Computed values

crystal	space group	case	theory	remark	result	experiment
stannite-type copper manganese tin selenide	-	biaxially strained by +2% in the (001) plane	HSE06	-	largest atomic spin magnetic moment 4.570 μ_B; strain energy 3.795 meV atom⁻¹; mean in-plane stress σ<sub>∥</sub> (positive = tensile) 1.241 GPa	-
AsNiZn	#129	-	r2SCAN	-	c-axis resistivity–mean free path product 13.22 10⁻¹⁶ Ω m²	-
Br<sub>5</sub>CsLi<sub>3</sub>Rb	#8	-	HSE06	without LO-TO splitting	highest Γ-point phonon frequency 340 cm-1	-
InSSb	#11	-	vdW-DF2	-	calculated smallest direct gap 0.993 eV	-
IrPtRh<sub>2</sub>	#139	-	OFR2	-	electronic density of states near the Fermi level (within about 0.2 eV) 1.194 states/eV per atom; mean Fermi velocity ⟨v<sub>F</sub>⟩ 4.454 10⁵ m/s	-
Ca4SbTe2Cl	I4/mmm	-	r²SCAN+D4	doubtful: it includes the strain energy of another functional's geometry	enthalpy of formation -1.84 eV per atom	-
CdFe<sub>2</sub>Ti<sub>8</sub>Zn	#139	-	PBEsol	-	electronic density of states near the Fermi level (within about 0.4 eV) 0.810 states/eV per atom; G<sub>H</sub> 62.43 GPa; Young's modulus (Voigt–Reuss–Hill average) 162.3 GPa; maximum zone-centre phonon frequency ω<sub>max</sub> of the modelled cell 340.7 cm-1; ΔE<sub>mix</sub> vs. P4/mmm Ti<sub>4</sub>FeZn and P4/mmm Ti<sub>4</sub>FeCd 9.631 meV atom⁻¹; VRH Poisson's ratio 0.300	-
Cu<sub>2</sub>GeO<sub>4</sub>	#15	+2.4% strain applied along the [100] axis	r2SCAN	-	largest atomic spin magnetic moment 0.689 μ_B; strain energy 4.909 meV atom⁻¹; σ<sub>uniaxial</sub> (tensile > 0) 6.099 GPa	Cu2GeO4 (I41/amd): ordered moment 0.89 μB (for Cu, roughly, at 2 K, by neutron diffraction, on a powder)
HTeY	#187	-1.2% strain applied along the [0001] axis	DD-RSH-CAM	-	calculated bandgap energy 2.08 eV	-
Ba<sub>2</sub>GeSn	#38	biaxially strained by +0.75% in the (001) plane	HSEsol	-	calculated bandgap energy 0.00 eV	-
MgLu2GeO6	R-3	-	r2SCAN	-	lowest optical-branch frequency at the BZ center (negative for an imaginary mode) 93.02 cm-1	-
Hf<sub>2</sub>Mo<sub>2</sub>V	#166	+3.6% [11-20] uniaxial strain, lateral dimensions fixed	r2SCAN	without LO-TO splitting	highest Γ-point phonon frequency 221 cm-1	-